First-principles data

LiTi3Se6 (P-3m1) by r2SCAN+rVV10 → calculated E_gap 0.0 eV
hexagonal zinc(II) selenide by LDA → V/N 21 Å3/atom [experimental value: volume 22.39 Å³/atom (diffraction)]
tetragonal Fe2CoNi (P4/mmm, no. 123) by EAM (force field) (remark: doubtful: it relaxed to a cell whose proportions differ from the given one's by over 8%; without LO-TO splitting) → top zone-centre optical mode 278 cm^-1
tetragonal Fe2Co2PtNi3 (P4mm, no. 99) by MACE-MPA-0 (machine-learned potential) → elastic constant C44 125.5 GPa
trigonal Hf4Nb2CN5 (P-3m1, no. 164) by r²SCAN → formation enthalpy -1.6 eV per atom
TiO2-II (Pbcn), +0.8% uniaxial strain along [001] by Buckingham (force field) → energy relative to the unstrained structure 0.544 meV/atom, applied uniaxial stress (σ > 0 for tension) 2.170 GPa
hexagonal TiNbAlC (P-6m2, no. 187), +1.6% (0001) biaxial strain by rev-vdW-DF2 → V/N 14 Å3/atom
tetragonal PbZnTe2 (P-4m2, no. 115) by LDA (remark: doubtful: the cell is unstable against strain in DFT) → elastic constant C11 47.42 GPa, elastic constant C12 23.59 GPa, elastic constant C13 37.01 GPa, elastic constant C33 64.53 GPa, elastic constant C44 -22.37 GPa
tetragonal WGeSi (I4mm, no. 107) by GGA-PBE → min. optical phonon freq. at Γ (imag. as negative) 172.2 cm^-1
1T-platinum(IV) selenide, at 3 gigapascals by GGA-PBE → DOS near E_F (about ±0.2 eV) 0.239 states/eV per atom
monoclinic Ta3IrO8 (P2/m, no. 10) by PW91 (remark: doubtful: it includes the strain energy of another functional's geometry) → formation enthalpy -2.2 eV per atom
4H-carborundum, initial symmetry P63mc by revPBE+D3(BJ) (remark: doubtful: it includes the strain energy of another functional's geometry) → formation enthalpy -0.4 eV per atom [experimental value: formation enthalpy -66.6 kJ/mol (4H)]
rhombohedral V6Mo6Fe (R-3m, no. 166) by GGA-PBE → max. atomic spin moment m_s 0.970 μ_B
monoclinic NbHf3O8 (P2/m, no. 10), +3% axial strain along [010] at fixed cross-section by r²SCAN → calculated E_gap 0.0 eV
orthorhombic HfMnZn (Ama2, no. 40) by GGA-PBE → V/N 15 Å3/atom
cubic barium titanium oxide (Pm-3m, no. 221) by PBE0 → calculated E_gap 3.9 eV [experimental value: band gap 3.41 eV (thermal gap from high-temperature equilibrium conductivity (above 600 C), conductivity minimum vs PO2)]